Crystal & Symmetry & System & Functional & Result & experimental value \\
\hline
Ba$_2$VO$_3$F$_3$ & Cm & - & hybrid DFT (HSE06) & computed band gap 4.46 eV & - \\
VClF & Pmma & - & r²SCAN+U & E$_{form}$ -2.10 eV per atom & - \\
ScMnCo$_4$ & F$\bar{4}$3m & double counting: fixed, kelvin: 600 & PBEsol+DMFT at 600 K with a fixed double counting, paramagnetic & DMFT-calculated electronic gap of the paramagnet 0.0 eV; largest dynamically screened local magnetic moment along a single axis in the paramagnetic phase (DMFT) 3.8 Bohr magnetons; maximum instantaneous local moment along a single axis (DMFT) 3.88 Bohr magnetons & - \\
beta-Cu$_2$P$_2$O$_7$ & - & - & DFT-PBE & atomic volume 11.8 Å³/atom & volume 10.91 Å³/atom (diffraction) \\
ZrNiC$_2$ & P4/nmm & - & DFT (r2SCAN) & E$_{form}$ -0.34 eV per atom & - \\
Al$_3$VO$_6$ & C2 & - & r²SCAN+U & E$_{form}$ -3.16 eV per atom & - \\
Li2CO3 & P42mc & - & hybrid DFT (HSE06) & atomic volume 11.5 Å³/atom & Li2CO3 (C2/c): volume 9.88 Å³/atom (diffraction) \\
Mn$_3$Fe$_3$Si$_2$P & P$\bar{6}$2m & transition: Curie & PBE force theorem & Weiss constant θ from force-theorem J$_{ij}$ 1253 K; magnon bandwidth from the magnetic force theorem 604 meV; D$_{sw}$ (magnetic force theorem) 368 meV Å² & - \\